Calculated properties

In the lab, SrF2 (Fm-3m) shows a volume of 16.26 Å³/atom (diffraction). PET-MAD-S 1.6+D3(BJ) (machine-learned potential) gives cubic strontium difluoride (Fm-3m) a V/N of 16 Å3/atom. PBEsol gives rhombohedral magnesium germanium nitride (R-3m) a static ε$_{r}$ of 22.